Simulation summary

- LaAgGe2Al [I-4m2]: BEEF-vdW average DOS within approximately ±0.2 eV of the Fermi level 0.386 states/eV per atom
- Ga2AlAs2Sb [P3m1]: HSE06 me* 0.07 m₀
- AgBi2S3Cl [P21/m]: PBEsol a-axis length 7.643 Å, b lattice parameter 3.968 Å, c-axis length 10.69 Å, density 6.918 g/cm³, mean NN distance 2.689 Å, conventional unit-cell parameter β 103.2 ° [lab value: a = 7.765, b = 3.999, c = 10.829 Å (X-ray diffraction, on the paper's own axes)]
- YWN3 [P21/m]: r2SCAN a-axis length 5.718 Å, b lattice parameter 3.631 Å, c-axis length 7.922 Å, density 6.680 g/cm³, mean NN distance 1.968 Å, conventional unit-cell parameter β 107.9 °
- Fe5Pt6Co [Cmmm]: PBEsol average DOS within approximately ±0.4 eV of the Fermi level 0.784 states/eV per atom, spin polarisation in the vicinity of the Fermi level -41.00 %, highest spin moment of any atom 3.008 Bohr magnetons
- LuMg2La [Fm-3m]: PBEsol average DOS within approximately ±0.2 eV of the Fermi level 1.031 states/eV per atom, mean carrier speed at the Fermi energy 3.212 10⁵ m/s
- CaCu2Sn2 [I4/mmm]: r2SCAN density 6.302 g/cm³, mean NN distance 2.744 Å, a-axis length 4.384 Å, c-axis length 11.09 Å, minimum distance from Sn to any other atom 2.578 Å
- ZrNi3Ge2Si2 [Pm]: r2SCAN+rVV10 average DOS within approximately ±0.2 eV of the Fermi level 0.374 states/eV per atom
- LaZrPd6 [P4/mmm], +1.5% [100] uniaxial strain: rSCAN calculated band gap Eg 0.00 eV
- Ag5HF4 [R-3m]: PBEsol average DOS within approximately ±0.2 eV of the Fermi level 0.083 states/eV per atom
- MnRh2Pb4 [P4/mmm]: HSE06 (remark: not the ground state) calculated band gap Eg 0.00 eV
- BaTl2Se2O8 [R-3m], +3.6% shear, axes [0001] and [11-20]: r2SCAN strain energy per atom 0.982 meV atom⁻¹, shear stress τ 0.508 GPa
- CuGaS2 [Ima2]: SevenNet-0 (machine-learned potential) E_f -0.54 eV/atom
- Y4N2STe2 [C2/m]: PET-MAD-S 1.6 (machine-learned potential) atomic volume 24.2 Å^3/atom
- rorisite (CaFCl) [P4/nmm], +1.2% biaxial strain in the (001) plane: DD-r2SCANH calculated Eg (direct) 9.235 eV
- BaPt2P [I41/amd]: HSE06 lowest zone-centre optic mode frequency (negative when imaginary) 24.11 1/cm